Simulation summary

formula	symmetry	case	functional	remark	volume [Å³ per atom]	experimental value
HfCuPb intermetallic	P63/mmc, hexagonal	-	PBEsol	-	18.7	-
bismuth scandate	R3m, rhombohedral	-	LAK	-	15.1	BiScO3 (C2): volume 13.73 Å³/atom (diffraction)
hafnium diarsenide	Pnma, orthorhombic	-	r2SCAN	-	18.7	-
Ta2Mo2CN3	P3m1, trigonal	-1% [0001] uniaxial strain	PET-MAD-S 1.6 (machine-learned potential)	-	10.6	-
rubidium potassium sodium phosphide (RbKNaP)	P63mc, hexagonal	-	PBEsol	-	31.4	-
Ca8Te3SeH8	C2/m, monoclinic	-	SevenNet-0 (machine-learned potential)	-	18.5	-
TiPtSe4	P-3m1	-	rev-vdW-DF2	-	21.5	-
Ca3LaRh4Sn8 intermetallic	Cm, monoclinic	at 1 gigapascals	PET-MAD-S 1.6 (machine-learned potential)	-	22.2	-
Hf3Co2Li3 intermetallic	P-62m, hexagonal	-	SevenNet-0 (machine-learned potential)	doubtful: it relaxed to a cell whose proportions differ from the given one's by over 8%	16.9	-
Y6Ga3O2	I4/mmm	-	rMS-RPBEl	-	22.7	-
Bi2TlS4Cl	C2/m, monoclinic	at 1.5 gigapascals	HSE06	-	23.5	-
zirconium molybdenum ruthenium silicide (Zr3MoRu2Si3)	Amm2, orthorhombic	-1% [001] uniaxial strain	r2SCAN	-	16.0	-
magnesium tin iodide (MgSn2I6)	C2/m, monoclinic	-	r2SCAN+rVV10	-	39.0	-
ReMoVSe5Te	Cm, monoclinic	-	HSE06+D3	-	20.8	-
TaMoFe4 intermetallic	P-3m1, trigonal	biaxial ε∥ = +2.4%, (0001) plane	PBEsol	doubtful	12.4	-
V5Ru3	P4/mmm	-	r2SCAN	-	13.2	-